First-principles data

Ba<sub>2</sub>O<sub>8</sub>Si<sub>3</sub> (space group P2<sub>1</sub>) (+1.5% (001) biaxial strain) was studied in PBEsol, where its average volume per atom equals 16 Å^3/atom. When unstrained Ba2O8Si3 (P21) is measured, the volume is 15.67 Å³/atom (diffraction).

Within r2SCAN+rVV10, Ge<sub>6</sub>Se<sub>3</sub>SnTe<sub>4</sub> (space group R3m) (+0.75% (0001) biaxial strain) is found to have an average volume per atom of 26 Å^3/atom.

orthorhombic MgSiN2 (space group Pna21) (+0.8% uniaxial strain along [001]) was studied in PET-OMat-S (machine-learned potential), where its average volume per atom equals 11 Å^3/atom.

AgInTi<sub>6</sub> (space group Pm-3) (P = 1.5 GPa) was studied in HSE06, where its average volume per atom equals 17 Å^3/atom.

Al<sub>3</sub>MoSc<sub>2</sub>Ti<sub>2</sub> (space group I-4m2) was studied in PET-OMat-S (machine-learned potential), where its average volume per atom equals 18 Å^3/atom.

Within PBE+U, Cd<sub>4</sub>EuNi (space group Cmcm) is found to have an average volume per atom of 23 Å^3/atom.

Within PBEsol, MgZnHg4S2Se4 (space group Cm) is found to have an average volume per atom of 26 Å^3/atom.

Within PBEsol, U4Ir4TlIn (space group P4/m) (+1.5% biaxial strain in the (001) plane) is found to have an average volume per atom of 20 Å^3/atom.

Within PBEsol, MgPb<sub>2</sub>Se<sub>3</sub> (space group Immm) (+1% (001) biaxial strain) is found to have an average volume per atom of 26 Å^3/atom.

Ni<sub>3</sub>S<sub>4</sub> (space group C2/m) was studied in PBEsol, where its average volume per atom equals 14 Å^3/atom. In the lab, Ni3S4 (Fd-3m) shows a volume of 16.05 Å³/atom (diffraction).

SrCaNi8Sn4 (space group I422) was studied in PBEsol, where its average volume per atom equals 16 Å^3/atom.

Co<sub>6</sub>Ge<sub>6</sub>Ti (space group P6/mmm) (uniaxially strained by -0.75% along [0001]) was studied in PET-OMat-S (machine-learned potential), where its average volume per atom equals 13 Å^3/atom.

Within HSE06+D3, C<sub>2</sub>H<sub>4</sub>FNS (space group P-1) (P = 3 GPa) is found to have an average volume per atom of 10 Å^3/atom.

Within r²SCAN, Co<sub>3</sub>NiV<sub>2</sub> (space group C2) (remark: doubtful) is found to have an average volume per atom of 11 Å^3/atom.

Within PET-OMAD-S (machine-learned potential), Mo<sub>2</sub>N<sub>4</sub>VZr (space group P2/m) (ordering with P2/m symmetry, 67% of pairs unlike) is found to have an average volume per atom of 10 Å^3/atom.

C2H6Cl5SeTa (space group Cmc21) (+2% biaxial strain in the (001) plane) was studied in rVV10, where its average volume per atom equals 17 Å^3/atom.

AlNi<sub>3</sub>U<sub>2</sub> (space group P6<sub>3</sub>/mmc) (uniaxially strained by +0.8% along [11-20]) was studied in PBEsol, where its average volume per atom equals 15 Å^3/atom.

MgFe2Pd9 (space group I4/mmm) was studied in r²SCAN, where its average volume per atom equals 15 Å^3/atom.

Within PET-MAD-S 1.6 (machine-learned potential), orthorhombic BeN<sub>2</sub>Si (space group Pna2<sub>1</sub>) is found to have an average volume per atom of 8 Å^3/atom. Experiment gives it a volume of 8.36 Å³/atom (diffraction).

TiNbCo2Cu (space group Cmmm) was studied in r²SCAN, where its average volume per atom equals 13 Å^3/atom.

Within PBEsol, GeSc<sub>4</sub>Te<sub>3</sub> (space group Pm-3m) is found to have an average volume per atom of 23 Å^3/atom.

CsAu (space group Pm-3m) (at 2 GPa) was studied in PBEsol, where its average volume per atom equals 33 Å^3/atom. When CsAu (Pm-3m) at ambient pressure is measured, the volume is 38.60 Å³/atom (293 K, diffraction).

Cd<sub>3</sub>In (space group Pm-3m) (+1.6% (001) biaxial strain) was studied in PBEsol, where its average volume per atom equals 22 Å^3/atom.

Within rVV10, Cl<sub>4</sub>H<sub>2</sub>Si<sub>2</sub> (space group P2<sub>1</sub>/c) is found to have an average volume per atom of 22 Å^3/atom.